Computed values

r2SCAN predicts that pyrochlore Gd2Ti2O7 has a K0 of 202 GPa. Measurements on Gd2Ti2O7 (Fd-3m) find a bulk modulus of 176 GPa (high-pressure X-ray diffraction).
r2SCAN predicts that Pd3In2S2 [R-3m] has a K0 of 78 GPa.
r2SCAN+rVV10 gives Cu2HgZn2 [I4/mmm] a K0 of 122 GPa.
r2SCAN gives DyMg3 [Fm-3m] a K0 of 43 GPa.